According to r²SCAN+rVV10, 1T-PtS2 has a volume of 18.7 Å³ per atom. Experiment gives PtS2 (P-3m1) a volume of 18.26 Å³/atom (diffraction).